Computed values

We ran r2SCAN0 on Ru2Si3 (Pbcn) and found that its lattice parameter a is 10.980 Å, its lattice constant b is 8.867 Å and its c lattice constant is 5.491 Å. Experiment gives it a = 10.991, b = 8.905, c = 5.495 Å (diffraction, on the paper's own axes).